Calculated properties

DFT-PBE gives Ba3TiO5 [No. 140] a mean atomic volume of 18 Å³ per atom. In the lab, RbSn2P3O12 (R-3) shows a volume of 13.39 Å³/atom (293 K, diffraction). DFT (r2SCAN) predicts that RbSn2P3O12 [No. 148] has a mean atomic volume of 13 Å³ per atom. Experiment gives LuN (Fm-3m) a volume of 13.53 Å³/atom (diffraction). PET-MAD-S 1.6 (machine-learned potential) gives LuN [Fm-3m] a mean atomic volume of 13 Å³ per atom. DFT-PBE predicts that CrMoB4 [No. 187] has a mean atomic volume of 9 Å³ per atom. In experiments on unstrained BaTiO3 (Amm2), the volume is 12.87 Å³/atom (diffraction). DFT-PBE predicts that BaTiO3 [Amm2] (-3% biaxial strain in the (001) plane) has a mean atomic volume of 13 Å³ per atom. DFT-PBEsol predicts that AgLuS2 [No. 166] has a mean atomic volume of 20 Å³ per atom. EAM (force field) predicts that CoAgCu3 [Imm2] (-0.5% uniaxial strain along [010]) (remark: doubtful: it relaxed to a cell whose proportions differ from the given one's by over 8%) has a mean atomic volume of 13 Å³ per atom. Experiment gives CsAu (Pm-3m) a volume of 38.71 Å³/atom (diffraction). optB88-vdW predicts that CsAu [Pm-3m] has a mean atomic volume of 38 Å³ per atom. DFT (r2SCAN) predicts that PbSi3C2Ge2 [No. 35] (-3% strain applied along the [001] axis) has a mean atomic volume of 17 Å³ per atom. PET-MAD-S 1.6+D3(BJ) (machine-learned potential) predicts that Hf2ZrSe6 [No. 162] (external pressure of 1.5 GPa) has a mean atomic volume of 24 Å³ per atom. GFN1-xTB (tight binding) predicts that Ga2AlAs3 [No. 156] (biaxially strained by +1.6% in the (0001) plane) has a mean atomic volume of 24 Å³ per atom. In experiments on TaVO5 (Pnma) at ambient pressure, the volume is 16.19 Å³/atom (diffraction). PET-OMat-S (machine-learned potential) predicts that TaVO5 [No. 11] (external pressure of 8 GPa) has a mean atomic volume of 13 Å³ per atom. Measurements on YZn (Pm-3m) find a volume of 22.90 Å³/atom (diffraction). DFT (LDA) predicts that YZn [No. 166] has a mean atomic volume of 23 Å³ per atom. DFT (r2SCAN) predicts that HfZrN2 [No. 59] has a mean atomic volume of 12 Å³ per atom. In the lab, BiTaO4 (Pnna) shows a volume of 13.72 Å³/atom (diffraction). SevenNet-l3i5 (machine-learned potential) predicts that bismuth tantalate [No. 31] has a mean atomic volume of 15 Å³ per atom. Experimentally, Zr (Im-3m) has a volume of 23.72 Å³/atom (diffraction). DFT-PBE gives omega-zirconium [No. 191] a mean atomic volume of 23 Å³ per atom. CHGNet 0.3.0 (machine-learned potential) predicts that Fe6SnAs [No. 187] has a mean atomic volume of 13 Å³ per atom. vdW-DF-C09 predicts that K2WAgBr6 [No. 225] (external pressure of 2 GPa) has a mean atomic volume of 28 Å³ per atom. In experiments on FeCl3 (R-3) at ambient pressure, the volume is 23.12 Å³/atom (diffraction). DFT-PBEsol gives ferric chloride [No. 221] (external pressure of 4 GPa) a mean atomic volume of 24 Å³ per atom. DFT (r2SCAN) predicts that ZrTi2TaSi8 [C222] has a mean atomic volume of 15 Å³ per atom. DFT (r2SCAN) predicts that HZO [No. 11] has a mean atomic volume of 21 Å³ per atom. DFT-PBEsol predicts that Cu3S4 [Fd-3m] has a mean atomic volume of 16 Å³ per atom. As measured, La2O3 (Ia-3) has a volume of 18.62 Å³/atom (diffraction). PBE+D3(BJ) gives hexagonal lanthana [No. 164] a mean atomic volume of 16 Å³ per atom. r2SCAN+rVV10 gives Ge2OF2 [No. 12] a mean atomic volume of 15 Å³ per atom. DFT-PBE gives CuSrH3 [No. 221] a mean atomic volume of 11 Å³ per atom. PET-MAD-S 1.6 (machine-learned potential) predicts that BaAu4S6 [R-3m] has a mean atomic volume of 33 Å³ per atom. DFT-PBEsol predicts that cubic gallium antimonide has a mean atomic volume of 29 Å³ per atom. PBE+D3(BJ) gives SbTaS4 [No. 8] (external pressure of 1.5 GPa) a mean atomic volume of 21 Å³ per atom. DFT-PBEsol predicts that SiGe5N8 [No. 166] has a mean atomic volume of 10 Å³ per atom. DFT-PBE gives Zn3S2Se [C222] (-1.2% uniaxial strain along [010]) a mean atomic volume of 19 Å³ per atom. When unstrained CaGa4O7 (C2/c) is measured, the volume is 13.36 Å³/atom (diffraction). GFN1-xTB (tight binding) gives CaGa4O7 [No. 15] (biaxially strained by -1% in the (001) plane) a mean atomic volume of 13 Å³ per atom. DFT-PBE gives CaInAs [No. 194] a mean atomic volume of 26 Å³ per atom.